DFT results

According to r²SCAN+rVV10, B2TeO6 (space group P-1) has a formation energy from the elements of -1.85 eV/atom. At the DFT (r2SCAN) level, BaSc6Se9 (space group P-31m) shows a volume per atom of 26.6 Å³/atom. According to r²SCAN+rVV10, zinc-blende CdTe (space group F-43m) has a volume per atom of 34.8 Å³/atom. Experiment gives it a volume of 34.01 Å³/atom (diffraction). At the DFT (r2SCAN) level, IrPtAlSi3 (space group R3m) shows a G-modulus of 34 GPa and an elastic modulus of 96 GPa. According to DFT (r2SCAN), BaCa7Mn15BeP16 (space group Cm) has a largest atomic magnetic moment of 3.92 μ_B, a volume magnetization μ0M of 0.00 T and an energy gain of the FM state over the most stable alternative spin configuration of -385 meV per magnetic atom. At the r²SCAN+U level, Y2NiCrO6 (space group P21/c) shows a largest atomic magnetic moment of 1.67 μ_B, a volume magnetization μ0M of 0.00 T and an energy gain of the FM state over the most stable alternative spin configuration of -7 meV per magnetic atom. According to DFT (r2SCAN), RbSr2CmSn12O16 (space group P3) (remark: the magnetic order is undecided) has a largest atomic magnetic moment of 6.51 μ_B, a volume magnetization μ0M of 0.13 T and an energy gain of the FM state over the most stable alternative spin configuration of 0.0 meV per magnetic atom. At the r²SCAN+rVV10 level, ZnInAsSe (space group R3m) shows a net spin moment of 0.00 μB/atom. At the r²SCAN+rVV10 level, the (0001) surface of Mg4Sc5In3S16 (space group R-3m) shows a specific surface energy of 0.93 J m⁻². At the optB86b-vdW level, InSi4S (space group R-3m) shows an exfoliation energy per unit area of 19.8 meV/Å^2. According to DFT (r2SCAN), Ni3IrS8 (space group P-3m1) has a crystallographic density Dx of 5.23 g/cm^3, an energy above the convex hull of competing phases of 108 meV/atom, a cohesive energy of 4.07 eV/atom and a total density of states (TDOS) at EF of 0.32 per eV per atom. At the hybrid DFT (HSE06) level, Ag3Be6O6(BO3) (space group P-62m) shows a calculated E_gap of 3.18 eV. According to r²SCAN+U, YWO4 (space group Cmmm) has a net spin moment of 0.00 μB/atom. At the DFT (PBEsol) level, a TbIrSi(301) slab (space group Pnma) shows a specific surface energy of 1.74 J m⁻². At the r²SCAN+D4 level, Zr3P2SeI (space group R3m) shows an exfoliation energy per unit area of 18.7 meV/Å^2 and an exfoliation energy without dispersion correction of 8.3 meV/Å^2. At the r²SCAN+rVV10 level, a LiCa4GaAs2Te3(102) slab (space group P2/m) shows a specific surface energy of 0.56 J m⁻².